| Crystal | Space group | Case | Functional | Remark | Result | measured |
|---|---|---|---|---|---|---|
| Ce2CuRuSi2 | No. 115 | (001) in-plane biaxial strain of +1.5% | TASK | - | magnetic moment per atom 0.46 Bohr magnetons per atom | - |
| Sn2Zr2O | No. 123 | - | SevenNet-0 (machine-learned potential) | doubtful: the cell is unstable against strain in DFT | bulk modulus B_0 95 GPa | - |
| C23H6F10O2S2 | P-1 | at 2 GPa | rVV10 | - | unit-cell edge length a 8.245 Å; unit-cell parameter b 9.390 Å; c-axis length 12.63 Å; volumetric mass density 2.132 g/cm^3; mean nearest-neighbour (NN) spacing 1.322 Å; minimum distance from F to its nearest neighbors 1.351 Å | C23H6F10O2S2 (P-1): a = 8.852, b = 9.699, c = 13.129 Å (293 K, X-ray diffraction, on the paper's own axes) |
| C10H8Br2Cl2N2Pd | No. 2 | pressure: 1 GPa | r²SCAN+D3(BJ) | doubtful | reciprocal of the direction-averaged inverse hole effective mass 3.245 m_0 | - |